Crystal; Space group; System; observed; Functional; Remark; Maximum zone-center phonon frequency (no LO-TO splitting) [1/cm]
CaCsH3; Pm-3m; -; -; GGA-PBEsol; without LO-TO splitting; 1048
α-cristobalite SiO2; P41212; -0.75% biaxial strain in the (001) plane; unstrained SiO2 (P41212): highest zone-centre phonon = 1196 cm⁻¹ (powder, infrared spectroscopy); GGA-PBEsol; without LO-TO splitting; 1181
MoSSe; -; isolated sheet, biaxial strain ε∥ = +1%; -; SevenNet-0 (machine-learned potential); without LO-TO splitting; 417
WVN2; P4/mmm; -; -; MACE-MPA-0 (machine-learned potential); without LO-TO splitting; 387
θ-Al2O3; C2/m; -; Al2O3 (corundum, R-3c): highest zone-centre phonon = 751 cm⁻¹ (ceramic, Raman backscattering); PW91; without LO-TO splitting; 805
Ga4Te2SeS; P3m1; -; -; PBE+D3(BJ); without LO-TO splitting; 295
GaInPAs; P3m1; +1.5% strain applied along the [0001] axis; -; GGA-PBEsol; without LO-TO splitting; 329
Ru2YSi2; I4/mmm; at p = 12 GPa; -; GGA-PBEsol; without LO-TO splitting; 461
Zn3SSe2; I-4m2; -1% strain applied along the [001] axis; -; Stillinger-Weber (force field); without LO-TO splitting; 437
Sb2SeTe2; -; isolated sheet, biaxial strain ε∥ = +2.4%; -; DFT-LDA; without LO-TO splitting; 177
chalcopyrite InLiTe2; I-42d; +3% (001) biaxial strain; -; SevenNet-l3i5 (machine-learned potential); without LO-TO splitting; 281
Li2SnMoO6; R-3; -; -; DFT-LDA; without LO-TO splitting; 849
TiS2; P63/mmc; -; -; DFT-LDA; without LO-TO splitting; 397
FeZrO3; R-3; -; -; SevenNet-0 (machine-learned potential); "not the ground state; without LO-TO splitting"; 573
RbCsH2; P4/mmm; -; -; PET-OMAD-S (machine-learned potential); without LO-TO splitting; 641
Cd2SeTe; P3m1; -1.5% (0001) biaxial strain; -; GGA-PBEsol; without LO-TO splitting; 179
TiSiO4; P2; -1.5% strain applied along the [001] axis; -; GGA-PBEsol; without LO-TO splitting; 1106
Al2CoPtRu2; P4mm; -; -; SevenNet-0 (machine-learned potential); without LO-TO splitting; 337
Ga2PAs; P3m1; -; -; MACE-MPA-0+D3(BJ) (machine-learned potential); without LO-TO splitting; 339
Al2CdSe2Te2; C2; -; -; SevenNet-0 (machine-learned potential); without LO-TO splitting; 341
InY5N6; P2/m; -; -; GGA-PBEsol; without LO-TO splitting; 565
HfZrO4; P-4m2; -1.6% biaxial strain in the (110) plane; -; GGA-PBEsol; without LO-TO splitting; 680
AlP; Pa-3; -; -; GGA-PBEsol; without LO-TO splitting; 425
GaAl3N4; P-4m2; at 15 GPa; -; GGA-PBEsol; without LO-TO splitting; 872
B2 MnNi; -; -; -; MEAM (force field); without LO-TO splitting; 311
TiZrHf2O8; Cmmm; -1.2% (010) biaxial strain; -; GGA-PBEsol; without LO-TO splitting; 815
CuGaSi; F-43m; on the lattice of AgGaSi; -; GGA-PBE; without LO-TO splitting; 190
NiFe2Co3; Pmm2; -; -; MACE-MPA-0 (machine-learned potential); without LO-TO splitting; 230
InS; C2/m; +1% biaxial strain in the (001) plane, other dimensions held; unstrained InS (Pnnm): highest zone-centre phonon = 317.6 cm⁻¹ (single crystal, 300 K, Raman scattering); PBE+D3(BJ); without LO-TO splitting; 284
Ni4CoSi10; I4/m; -; -; DFT-LDA; without LO-TO splitting; 417
Hf4ZrNbN6; P3m1; -; -; PET-OMat-S (machine-learned potential); without LO-TO splitting; 533
BP; -; isolated sheet; -; DFT-LDA; without LO-TO splitting; 985